First-principles data

InPNi2O6 in R3, no. 146
functional: PBE
net moment: 0.00 μB per atom

YVO3 in Imma, no. 74, +2% axial strain along [010] at fixed cross-section
functional: PBEsol
net moment: 0.40 μB per atom

Ni2CN in P4/mmm, on the lattice of V2CN
functional: r2SCAN
net moment: 0.23 μB per atom

PdNi9Al2 in P4/mmm, -1% biaxial strain in the (001) plane
functional: WC
remark: doubtful
net moment: 0.23 μB per atom

BaMnSb2 in I4/mmm, no. 139, biaxially strained by +3% in the (001) plane
functional: HSE06
net moment: 0.00 μB per atom

SrRuO3 in Imma, no. 74
functional: HSEsol
net moment: 0.40 μB per atom
expt.: SrRuO3 (orthorhombic distorted perovskite (GdFeO3 type), Pnma): saturation moment per atom 0.28 μB (high-field magnetization)

CoAl in Pm-3m, no. 221, cell parameters taken from CoSi
functional: LDA
net moment: 0.00 μB per atom

VFeO3 in R32, no. 155
functional: PBEsol
net moment: 0.94 μB per atom
expt.: VFeO3 (phase not stated): saturation moment per atom 0.03 μB (4.2 K, at 11 kG, weak net moment, vibrating coil magnetometer)